DFT results

Cl4N4SnTiZr2 [Fmm2], two-dimensional structure, 2-layer by DFT-HSE06 => calculated E_g^dir 2.426 eV
monoclinic ClKO3, neutral oxygen vacancy (V_O) (2-fold site), 40-atom cell, chemical potentials of the pure elements by PBEsol+D3 (remark: doubtful: it includes the strain energy of another functional's geometry) => defect formation enthalpy ΔH_f 1.06 eV
theta-aluminum(III) oxide by DFT-PBE => ρ 3.509 g/cm³, mean nearest-neighbor separation 1.803 Å, unit-cell parameter a 11.93 Å, lattice parameter b 2.941 Å, unit-cell parameter c 5.671 Å, lattice angle β of the conventional cell 104.0 ° [experimental value: density = 3.56 g/cm³ (θ, 293 K), a = 11.795, b = 2.91, c = 5.621 Å (powder, diffraction structure refinement, on the paper's own axes)]
Ba2AlAs, (010) film, about 8 Å thick (on the ordered crystal's own axes) by DFT (LDA) => density of states within about 0.2 eV of the Fermi energy 0.931 states/eV per atom
ordered Ge0.75Si0.25O2 [Cmmm], bismuth atom occupying a germanium lattice site (Bi_Ge) (site 1 of 2), 1-in-6 replacement by DFT-PBE => calculated electronic gap between occupied and empty levels 0.000 eV
NiCu2Al [P3m1] by MACE-MPA-0 (machine-learned potential) => isotropic shear modulus μ (Hill approximation) 52.35 GPa, isotropic Young's modulus in the Voigt–Reuss–Hill (VRH) scheme 139.1 GPa, elastic constant C11 189.3 GPa, elastic constant C12 109.0 GPa, elastic constant C13 90.97 GPa, elastic constant C33 264.2 GPa
Cd4MgSSe5Zn [Pm] by BLYP => electron effective mass 0.11 m_e
Cu3SSe3V [R3m] by PET-OMat-S (machine-learned potential) => volume 21.6 Å³ per atom
Ti4C3N [Pm-3m], neutral N vacancy, 32-atom cell by DFT-PBEsol => density of states within about 0.4 eV of the Fermi energy 0.265 states/eV per atom
ClI2Na3 [C2/c] by DFT-PBEsol (remark: doubtful) => harmonic mean of the directional hole effective masses 1.010 m_e
CaBe2Ge2 [Cmme], In substituting for Ge (5-fold site), 1 in 12 by DFT-PBEsol => unit-cell parameter a 5.658 Å, lattice parameter b 5.672 Å, unit-cell parameter c 9.921 Å, avg. dopant–NN distance (5 neighbors) 2.510 Å, change in average atomic volume 1.660 %
O4TiV [I-4m2] by DFT-PBE => largest single-site spin moment (m_max) 0.784 Bohr magnetons
AuCuF2O4 [C2] by DFT-HSE06 => calculated E_g 1.52 eV
ordered In0.5Ga0.5As0.75Sb0.25 [Amm2] by PET-OMAD-S (machine-learned potential) => bulk modulus 53 GPa
InAl3AsBi3 [Cm], (010) surface, 6.6 Å film by DFT-PBEsol => mean nearest-neighbor separation 2.639 Å, geometric slab thickness excluding atomic radii 5.353 Å, shortest interatomic distance 2.448 Å
Pb3STe2 [P-3m1], (10-10)-oriented surface, t_film = 3.9 Å by DFT-PBEsol => calculated E_g 0.00 eV